At the EAM (force field) level, a (11$\bar{2}$0)-oriented TaNiCu surface (P$\bar{6}$m2) (4.1-Å-thick slab) shows a surface energy of 1.66 J/m^2.

At the r²SCAN level, K$_4$PdAs$_2$ (R$\bar{3}$m) shows a length of lattice vector a of 5.602 angstrom, a unit cell dimension c of 27.75 angstrom, a ρ$_{calc}$ of 2.727 g/cm3, an average distance from each atom to its closest neighbor of 2.957 angstrom and a minimum nearest-neighbour distance of 2.346 angstrom.

At the PBEsol level, a neutral Ga monovacancy ($\mathrm{V_{Ga}}$) (site 1 of 3) in Ba$_4$Ga$_3$Ge (Pmm2) (32-atom host supercell) shows a density of states N(E) averaged over approximately E$_F$ ± 0.4 eV of 0.900 states/eV per atom.

At the PBEsol level, a neutral Sn monovacancy ($\mathrm{V_{Sn}}$) in LiZrRhSn (F$\bar{4}$3m) (32-atom host supercell) shows a calculated width of the largest electronic gap close to E$_F$ of 0.723 eV and a calculated energy separation between the highest filled and lowest empty states of 0.000 eV.

At the CAM-B3LYP level, a neutral Hf monovacancy ($\mathrm{V_{Hf}}$) (next to 6 Se) in Hf$_2$Sn$_2$S$_3$Se$_5$ (P3m1) (36-atom host supercell) (remark: doubtful: the moment doesn't fit the electron count, so bands are partly filled on this k-mesh) shows a calculated width of the largest electronic gap close to E$_F$ of 0.740 eV, a calculated energy separation between the highest filled and lowest empty states of 0.000 eV, a total spin magnetic moment of the cell of 1.5 μB and a largest on-site spin moment of 0.254 μB.

At the r2SCAN+SOC level, a neutral H interstitial in ZrTiTa2Si8 (Amm2) (36-atom cell) shows a density of states N(E) averaged over approximately E$_F$ ± 0.4 eV of 0.393 states/eV per atom.

At the r²SCAN level, Pd-site Ag ($\mathrm{Ag_{Pd}}$) in BaPd$_2$Al$_3$ (Cmcm) (sublattice concentration 1/8) shows a substitutional energy of 1.48 eV.

According to r2SCAN+rVV10, Hf-site Mn ($\mathrm{Mn_{Hf}}$) (10-fold site) in Hf$_3$Te$_2$ (I4/mmm) (sublattice concentration 1/15) has a density of states N(E) averaged over approximately E$_F$ ± 0.4 eV of 0.519 states/eV per atom, a spin polarization ratio near the Fermi energy of -5.95 %, a total spin magnetic moment of the cell of 2.689 μB and a largest on-site spin moment of 3.720 μB.

At the LDA+SOC level, Cu5Hg2Ga (Fmmm) shows a density of states N(E) averaged over approximately E$_F$ ± 0.4 eV of 0.235 states/eV per atom.

According to B3LYP, Bi2K2RbCs3 (P3m1, No. 156) has a calculated width of the largest electronic gap close to E$_F$ of 0.874 eV and a calculated energy separation between the highest filled and lowest empty states of 0.874 eV.

As measured, CoC4N6 (Pnnm) has an ordered moment of 2.67 μB (for Co, neutron powder diffraction). According to HSE06, CoC4N6 (Pnnm) has a calculated width of the largest electronic gap close to E$_F$ of 4.032 eV, a calculated energy separation between the highest filled and lowest empty states of 4.032 eV and a largest on-site spin moment of 0.895 μB.

According to r²SCAN, Mn$_2$Ge (P$\bar{6}$2m) (remark: without LO-TO splitting) has a highest Γ-point phonon frequency of 309 cm^-1.

According to MS2, Nb$_4$CoIr$_3$Pb$_4$ (P$\bar{4}$3m) has an electron band mass of 0.29 m0.

According to SOGGA, a (11$\bar{2}$0)-oriented Mo$_3$MnGa$_2$C$_2$ surface (P3m1) (7.5-Å-thick slab) (remark: doubtful) has a vacuum work function of 4.13 eV.

At the HSE06 level, Ba$_3$SrN$_2$FBr (Pm) shows a mean atomic volume of 24.9 Å³/atom.

According to PBEsol, Mo-site Sb ($\mathrm{Sb_{Mo}}$) (site 2 of 3) in TaMo$_3$Se$_6$Te$_2$ (P3m1) (sublattice concentration 1/9) (remark: doubtful) has a total spin magnetic moment of the cell of 0.000 μB.